Sc2PSe (P4/mmm) / r2SCAN meta-GGA / density 4.26 g/cm³ / signed distance to the hull of all other phases (positive above) 61 meV atom⁻¹ / cohesive energy (E_coh) 5.29 eV atom⁻¹ / DOS at the Fermi level 0.36 per eV per atom
cubic intermetallic LiZrPtIn (#216) / r2SCAN+rVV10 / net magnetic moment μ 0.00 Bohr magnetons per atom
rhombohedral ordered CdTe0.8S0.2 (#160) / r2SCAN meta-GGA / net magnetic moment μ 0.00 Bohr magnetons per atom
tetragonal BaMg2WN4 (barium magnesium tungsten nitride) (#121) / r2SCAN meta-GGA / ΔEf -1.00 eV atom⁻¹
monoclinic Mg6Ni3Mn2O12 (magnesium nickel manganese oxide) (#5), temperature: 300 / Boltzmann equation in the hybrid HSE06 (remark: without scattering by spins) / orientationally averaged κph at T = 300 K from the BTE with HSE06 force constants 9.56 W/(m K) / lattice thermal conductivity along the least conductive direction at 300 K (BTE, HSE06) 9.15 W/(m K) / ratio of largest to smallest principal lattice thermal conductivity at 300 K from the phonon Boltzmann equation at the HSE06 level 1.11
monoclinic UMnPbSrO6 (#7) / r2SCAN+U / G-modulus 40 GPa / Young modulus 107 GPa
hexagonal Y4Be4Al3Si (yttrium beryllium aluminum silicide) (#187) / r2SCAN meta-GGA / r2SCAN resistivity of a square wire of width 8 nm at 300 K 53.7 μΩ-cm
monoclinic BaReOs3Si4 (barium rhenium osmium silicide) (#6) / r2SCAN meta-GGA / density 10.60 g/cm³ / signed distance to the hull of all other phases (positive above) 74 meV atom⁻¹ / cohesive energy (E_coh) 6.24 eV atom⁻¹ / DOS at the Fermi level 0.39 per eV per atom
cubic Ba2CdTaO6 (barium cadmium tantalum oxide) (#225) / r2SCAN+D3 / ΔEf -2.70 eV atom⁻¹
Cs3Cu5O4 (C2/m), temperature: 300 / Boltzmann equation in the hybrid HSE06 / orientationally averaged κph at T = 300 K from the BTE with HSE06 force constants 0.41 W/(m K) / lattice thermal conductivity along the least conductive direction at 300 K (BTE, HSE06) 0.24 W/(m K) / ratio of largest to smallest principal lattice thermal conductivity at 300 K from the phonon Boltzmann equation at the HSE06 level 2.50 / mean frequency-normalised phonon linewidth at 300 K from HSE06 Boltzmann transport 6.92 % / relative coherence contribution to the lattice thermal conductivity at 300 K (BTE, HSE06) 34.92 %
monoclinic Rb3TlZn6O8 (rubidium thallium zinc oxide) (#4), temperature: 300 / Boltzmann equation in r2SCAN / average κL at 300 K (BTE, r2SCAN) 1.29 W/(m K) / lattice thermal conductivity along the least conductive direction at 300 K (BTE, r2SCAN) 1.09 W/(m K) / ratio of maximum to minimum directional lattice thermal conductivity at 300 K from the Boltzmann transport equation with the r2SCAN functional 1.48 / r2SCAN average phonon linewidth-to-frequency ratio at 300 K 3.3 % / relative coherence contribution to the lattice thermal conductivity at 300 K (r2SCAN) 30 %
orthorhombic CaNi3O6 (calcium nickel oxide) (#65) / r2SCAN meta-GGA / ΔEf -1.42 eV atom⁻¹
rhombohedral intermetallic RhPd2Sn4 (#166), spin-orbit: if heavy / the bands' velocities (r2SCAN, with PBEsol's spin-orbit correction) / plasma frequency (r2SCAN, with any SOC correction) 6.15 eV
orthorhombic ordered Mg0.5Zn0.5O (#26) / r2SCAN meta-GGA / ε_elec from r2SCAN 3.39
monoclinic BaAs2O6 (#5), temperature: 300 / Boltzmann equation in r2SCAN+rVV10 / r²SCAN+rVV10 κl,avg at T = 300 K 0.80 W/(m K) / lattice thermal conductivity along the least conductive direction at 300 K (BTE, r2SCAN) 0.74 W/(m K) / ratio of maximum to minimum directional lattice thermal conductivity at 300 K from the Boltzmann transport equation with the r2SCAN functional 1.22 / r2SCAN BTE mode-averaged phonon linewidth normalized by frequency at 300 K 6.80 % / coherence fraction κC/(κP + κC) at 300 K from r2SCAN BTE calculations 51.00 %
tetragonal Sc2Pd4PbGe (scandium palladium lead germanide) (#123) / r2SCAN meta-GGA / bulk modulus B0 130 GPa
rhombohedral intermetallic NbRu3RhGa3 (#166) / DFT (PBEsol) / bulk modulus B0 237 GPa
tetragonal CuIn5Te8 (copper indium telluride) (#119), (103) surface / r2SCAN+rVV10 (remark: perhaps lowered by a distortion) / γ_surf 0.53 J/m^2
tetragonal Li6Cd5SnSb4 (lithium cadmium tin antimonide) (#82), (211) surface / r2SCAN+rVV10 / γ_surf 0.46 J/m^2
cubic Rb2Pb2O3 (rubidium lead oxide) (#199), temperature: 300 / Boltzmann equation in PET-MAD, on a structure that the potential relaxed and DFT didn't / off-diagonal share of the lattice thermal conductivity at 300 K in an MLIP-based BTE calculation 23.75 % / four-phonon scattering fraction for heat-carrying phonons at 300 K (BTE, MLIP) 14.6 % / cutoff MFP giving half of the total lattice thermal conductivity at 300 K by the BTE with a machine-learned force field 22.5 nm / 300 K lattice thermal conductivity (LTC) along a from the Peierls–Boltzmann equation using a machine-learned potential 0.83 W/(m K) / κL along b at 300 K (BTE, MLIP) 0.83 W/(m K) / c-axis phonon thermal conductivity κph at T = 300 K (Boltzmann transport equation, MLFF) 0.83 W/(m K)
orthorhombic intermetallic YRh3Ga2 (#74) / r2SCAN meta-GGA / intrinsic resistivity at 300 K 21.4 μΩ-cm
trigonal Sc2SbI2 (#164) / r2SCAN meta-GGA / bulk modulus B0 20 GPa
orthorhombic RuWO4 (ruthenium tungsten oxide) (#18) / r2SCAN+U with the gap of HSE06, with independent particles / k (film, λ = 365 nm) 1.87 / 365 nm refractive index (RI) of the film 3.43
orthorhombic scandium niobate (ScNbO4) (#30) / HSE06 hybrid DFT / computed smallest direct band-gap energy Eg,dir 5.02 eV / density 4.81 g/cm³ / signed distance to the hull of all other phases (positive above) 15 meV atom⁻¹ [experiment: ScNbO4 (monoclinic wolframite-type, P2/c): band gap 4.8 eV (powder, UV-vis diffuse reflectance)]